Computed values

r2SCAN predicts that MnV2 in I4/mmm, no. 139 (ε_biax = -1.5% in the (110) plane) has a calculated band gap of 0.00 eV.
optB88-vdW predicts that VZr2C in P-6m2, no. 187 has a calculated band gap of 0.00 eV.
HSE06 predicts that CuS in P63mc (-2.4% biaxial strain in the (0001) plane) has a calculated band gap of 0.00 eV.
HSE06 predicts that Ga2SbBi in P-4m2, no. 115 has a calculated band gap of 0.00 eV.
HSE06 gives MoTa3Ge2C2 in P3m1, no. 156 a calculated band gap of 0.00 eV.
DD-RSH-CAM predicts that Rb2InBiCl6 in R3 has a calculated band gap of 3.56 eV.
GW (G0W0@r²SCAN) predicts that Ag2Se in Cmcm, no. 63 (in the Ag2S lattice) has a calculated band gap of 1.37 eV. Experiment gives unstrained Ag2Se (phase not stated) a band gap of 0.15 eV (298 K, direct).
HSE06 gives AgCsSiF6 in P312, no. 149 a calculated band gap of 5.44 eV.
HSE06 predicts that BaSiN2 in I-42d, no. 122 (ε_biax = +0.8% in the (110) plane) has a calculated band gap of 3.28 eV. Measurements on unstrained BaSiN2 (Cmce) find a band gap of 4.1 eV (powder, diffuse reflectance).
TASK gives SnCaKRbO4 in P2/m, no. 10 (ε_biax = -3% in the (001) plane) a calculated band gap of 4.19 eV.
DD-r²SCANH gives MgLa2SiO6 in R-3 a calculated band gap of 6.37 eV.
HSE06 gives Pb2SiGe2 in Cm, no. 8 a calculated band gap of 0.00 eV.
PBEsol predicts that MgF2 in Pa-3, no. 205 (4 GPa) has a calculated band gap of 7.10 eV. Experiment gives MgF2 (P42/mnm) at ambient pressure a band gap of 12.0 eV.
LDA gives orthorhombic-I HfO2 in Pbca a calculated band gap of 4.03 eV. In the lab, HfO2 (phase not stated) shows a band gap of 6.0 eV (gate dielectric).
HSE06 gives Ag8ScZr in P4/m, no. 83 a calculated band gap of 0.00 eV.
GW (G0W0@r²SCAN) predicts that Al2Ca2Se5 in P-3m1, no. 164 has a calculated band gap of 2.40 eV.
M06-SX gives NiMg2N2 in C2/m, no. 12 (ε_biax = +3% in the (001) plane) (remark: doubtful) a calculated band gap of 0.91 eV.
HSE06 predicts that RuTa2Ti in I4/mmm, no. 139 has a calculated band gap of 0.00 eV.
evGW0@r²SCAN gives SnSi5C6 in P31m, no. 157 a calculated band gap of 3.20 eV.
HSE06 predicts that CdCa2Te2S in Immm, no. 71 has a calculated band gap of 1.51 eV.
HSE06 predicts that Al2CuNiRu in I4mm, no. 107 (+2.4% axial strain in the [110] direction) has a calculated band gap of 0.00 eV.
HISS+SOC predicts that NiSe2 in P-3m1 (+2.4% biaxial strain in the (0001) plane) has a calculated band gap of 0.00 eV.
AM05 predicts that MnNi in Pmma (on the lattice of MnPt) has a calculated band gap of 0.00 eV. In experiments on unstrained MnNi (L1_0, P4/mmm), the band gap is 0 eV (a metal, no gap).
MS2 gives L21 Co2MnGe (7.5 GPa) a calculated band gap of 0.00 eV. In experiments on Co2MnGe (L21 Heusler, Fm-3m) at ambient pressure, the band gap is 0 eV (metallic, no gap).